Calculated properties

GW (G0W0@r2SCAN) predicts that spinel GeMg2O4 (start: r²SCAN) has a theoretical band gap of 6.58 eV. In the lab, GeMg2O4 (spinel, Fd-3m) shows an optical gap of 5.1 eV (film, spectroscopic ellipsometry).
r2SCAN gives GdLaO3 [No. 156] a largest site-resolved magnetic moment of 6.85 μ_B, a saturation magnetic polarisation Js of 0.00 T and an energy by which FM order is favored over the best competing order of -1 meV per magnetic atom.
r2SCAN+rVV10 predicts that CuF6Sr2 [No. 64] (remark: the magnetic order is undecided) has a net spin moment of 0.11 Bohr magnetons per atom.
PBE predicts that O2SrZn [No. 122] has a net spin moment of 0.00 Bohr magnetons per atom.
r2SCAN+rVV10 predicts that CmWO3N [No. 2] has an average volume per atom of 13.1 Å^3/atom.
r2SCAN predicts that Rb2HgPtF6 [Fm-3m] has a net spin moment of 0.00 Bohr magnetons per atom.
PBEsol+DMFT at 600 K, paramagnetic gives paramontroseite O2V [No. 62] (double counting: following, kelvin: 600) a paramagnetic DMFT band gap of 0.0 eV, a mass enhancement m*/m from DFT+DMFT of 2.1, a Sommerfeld constant per formula unit calculated within DMFT of 27.8 mJ/(mol K²), a largest long-lived local moment along one axis in paramagnetic DMFT of 0.7 μ_B and a maximum DMFT instantaneous local moment √⟨m_z²⟩ of 1.58 μ_B. In experiments on O2V (phase not stated), the band gap is 0.67 eV (semiconducting state, below transition).
r2SCAN+U+rVV10 gives F11Mn4 [No. 1] (remark: the magnetic order is undecided) a net spin moment of 0.00 Bohr magnetons per atom.
r2SCAN+U predicts that CuF6FeK2 [No. 139] has an average volume per atom of 13.7 Å^3/atom.
r2SCAN predicts that BRh4Ru2Ti2 [No. 44] has an average volume per atom of 13.3 Å^3/atom.
r2SCAN+U predicts that F6O2RuV [No. 4] has a largest site-resolved magnetic moment of 1.25 μ_B, a saturation magnetic polarisation Js of 0.00 T and an energy by which FM order is favored over the best competing order of -188.2 meV per magnetic atom.
r2SCAN+rVV10 predicts that PbLuCuS3 [R3m] has a mass density of 6.94 g/cc, an E_hull (compound itself excluded from the hull) of 64 meV/atom and an atomisation energy per atom of 4.73 eV per atom. Experimentally, PbLuCuS3 (phase not stated) has a density of 7.124 g/cm³ (orthorhombic, calculated from X-ray cell).
diffusion Monte Carlo on cohesion (with LDA's fixed nodes, against r2SCAN+rVV10) predicts that FH [No. 63] has a change in cohesive energy on going from DFT to diffusion QMC of 0.01 eV per atom.
r2SCAN gives NbB [P63/mmc] an average volume per atom of 11.9 Å^3/atom. In the lab, NbB (Cmcm) shows a volume of 11.39 Å³/atom (diffraction).
derived from the RPA on formation and cohesion (on PBEsol's orbitals) predicts that Na2MgSn [F-43m] has a RPA-calculated energy of formation per atom of sodium of -0.51 eV.
r2SCAN gives MnO4W [No. 109] a mass density of 7.30 g/cc, an E_hull (compound itself excluded from the hull) of 90 meV/atom and an atomisation energy per atom of 5.97 eV per atom. Experimentally, MnO4W (huebnerite, P2/c) has a density of 7.228 g/cm³ (X-ray density).
r2SCAN+U predicts that F6MnPd [No. 148] has a theoretical direct gap Eg^dir of 1.87 eV.
HSE06 predicts that Bi2ILuO4 [No. 123] has a theoretical direct gap Eg^dir of 2.92 eV.
r2SCAN gives CoNiZr4 [No. 97] an average volume per atom of 18.3 Å^3/atom.
r2SCAN+U predicts that Cr2F6K [No. 43] has a mass density of 2.99 g/cc and an E_hull (compound itself excluded from the hull) of 34 meV/atom.
r2SCAN predicts that tetragonal ZrOS [P4/nmm] has a theoretical direct gap Eg^dir of 1.20 eV.
r2SCAN gives NaO2Pr [No. 141] a mass density of 5.13 g/cc and an E_hull (compound itself excluded from the hull) of -89 meV/atom.
HSE06 gives Ba2H5O10P3 [No. 1] a theoretical band gap of 7.32 eV.
r2SCAN gives Cs2NiO3 [No. 15] a mass density of 4.18 g/cc and an atomisation energy per atom of 3.59 eV per atom.